Hf3S3TeSe2 (P31m, no. 157) by optB88-vdW -> calculated Eg 0.40 eV
Y2GeI2 (C2/m) by PET-OMAD-S+D3(BJ) (machine-learned potential) -> atomic volume 29.3 Å^3/atom
LiMgAs(100) surface (P4/nmm, no. 129), 9.8 Å film by PBE+D3(BJ) (remark: doubtful: it includes the strain energy of another functional's geometry) -> surface formation energy 1.17 J/m2
Ru2CuAl6(100) surface (C2/m, no. 12), 12.5 Å film by PBEsol -> electron work function 3.97 eV
TiWRu2(110) surface (P4/mmm, no. 123), 8.4 Å film by LDA -> electronic density of states near the Fermi level (within about 0.2 eV) 0.910 states/eV per atom
MgZnO2, (11-20)-oriented film, about 8 Å thick ({110} on the underlying cubic axes), with Hg for the outermost Zn by PBEsol -> average distance from each atom to its closest neighbor 1.918 angstrom, distance between the outermost atomic planes 6.875 angstrom, distance from a substituted site to the nearest host atom in the film 1.968 angstrom
Sb2S3 (Pnma, no. 62), nanosheet, 2 layers by PBE+D3(BJ) -> electron affinity 4.13 eV
PdZnAl6 (Pmmm), Au substituting for Pd, 25% Au by PBEsol -> unit-cell edge length a 2.854 angstrom, unit-cell edge length b 5.667 angstrom, unit-cell edge length c 7.684 angstrom, avg. dopant–NN distance (12 neighbors) 2.774 angstrom, per-atom volume change ΔV/V0 0.795 %
Ba2PtAuAs2(11-20) surface (P-6m2, no. 187), 8.8 Å film by vdW-DF-cx -> electronic density of states near the Fermi level (within about 0.2 eV) 0.583 states/eV per atom
Ni2InSb (Pmn21, no. 31) by PET-OMat-S (machine-learned potential) (remark: doubtful: it relaxed to a cell whose proportions differ from the given one's by over 8%) -> lowest optical phonon frequency at Γ (imaginary shown as negative) 77.01 cm⁻¹
PtSn4(001) surface (Ccce, no. 68), 9.6 Å film by PBEsol -> electron work function 4.43 eV [experimental value: PtSn4 (orthorhombic PtSn4, Ccce): work function = 4.7 eV (film, (010) face, photoemission secondary electron cut-off)]
TaVH(010) surface (Fdd2, no. 43), 6.8 Å film by PBE -> film thickness (nucleus to nucleus) 6.288 angstrom, shortest interatomic distance d_min 1.746 angstrom
Mo6CoNiB6 (C2/m, no. 12) by r2SCAN -> atomic volume 10.2 Å^3/atom
In3Ga2AlAs6 (P3m1, no. 156), Sn on the As site (Sn_As) (site 6 of 6), 1 in 18 by PET-OMAD-S (machine-learned potential) -> ΔE_sub 1.53 eV
MAX-phase Ti2AlN, neutral O in an interstitial position (O_i), 32-atom cell, from the pure elements by PBEsol -> E_form -3.58 eV
ZrSnS4 (P2/m, no. 10), nanosheet, 3 layers by B3LYP -> electron affinity 6.00 eV
Ba4F4I3Cl (I4mm, no. 107) by SevenNet-l3i5 (machine-learned potential) -> transverse acoustic velocity vT in polycrystalline form 1.407 km/s, Debye temperature ΘD from the average sound velocity 150.5 K
Ag (R-3m), (0001) surface, 4.9 Å film by PBE (remark: doubtful) -> electronic density of states near the Fermi level (within about 0.2 eV) 0.303 states/eV per atom
1T-SnSe2, nanosheet, 2 layers by PBE+D3(BJ) -> average distance from each atom to its closest neighbor 2.726 angstrom, distance between the outermost atomic planes 9.198 angstrom, mean interlayer distance 6.008 angstrom
LiCd (Fd-3m), (111) surface, 11.2 Å film by PBE+D3(BJ) (remark: doubtful: it includes the strain energy of another functional's geometry) -> surface formation energy 0.98 J/m2
InGaSb2 (P3m1, no. 156) by r2SCAN -> atomic volume 32.0 Å^3/atom
Sb2OTe2 (C2/m), sheet, 2 layers by HSEsol -> calculated Eg (direct) 0.800 eV
Ge3Si3N8 (C2, no. 5), Ga on the Si site (Ga_Si) (site 2 of 2), 1 in 6 by LDA -> total spin moment per cell 0.974 μB, largest atomic spin magnetic moment 0.070 μB
HfZrN (Pmn21, no. 31) by PBE -> formation energy from the elements -1.22 eV atom⁻¹
TiNbO4 (I-4m2), (100) surface, 5.9 Å film by PBE -> electronic density of states near the Fermi level (within about 0.2 eV) 0.317 states/eV per atom, spin polarization near the Fermi level 26.01 %, largest atomic spin magnetic moment 0.168 μB
LaMnSi2(001) surface (Cmcm, no. 63), 4.0 Å film by RPBE (remark: doubtful: it includes the strain energy of another functional's geometry) -> surface formation energy 1.25 J/m2
Al2NP(11-20) surface (R3m, no. 160), 6.9 Å film by PBEsol -> calculated Eg 1.32 eV
SnGeSiN4 (Cc, no. 9) by PET-OMAD-S (machine-learned potential) -> GH 72.24 GPa, E_VRH 191.3 GPa, Poisson's ratio νH in the Hill approximation 0.324, Vickers hardness (empirical model) 10.91 GPa, polycrystalline longitudinal sound velocity 7.117 km/s, transverse acoustic velocity vT in polycrystalline form 3.631 km/s
SnGeSi2O8 (P1) by PBEsol -> formation energy from the elements -2.20 eV atom⁻¹
rock-salt LaSe (Fm-3m), (001) surface, 9.2 Å film by PBE -> average distance from each atom to its closest neighbor 2.967 angstrom, film thickness (nucleus to nucleus) 6.426 angstrom, shortest interatomic distance d_min 2.868 angstrom
TiSn2S3Se3 (P3m1, no. 156), neutral Se-site vacancy (V_Se) (site 1 of 3), 36-atom cell by PBE+D3(BJ) -> average outward breathing displacement of the defect's nearest neighbours -0.029 angstrom, maximum displacement of a host atom from its unrelaxed position 0.665 angstrom
CdBiO2Br(010) surface (P21/m, no. 11), 6.3 Å film by PET-OMAD-S (machine-learned potential) -> surface formation energy 0.51 J/m2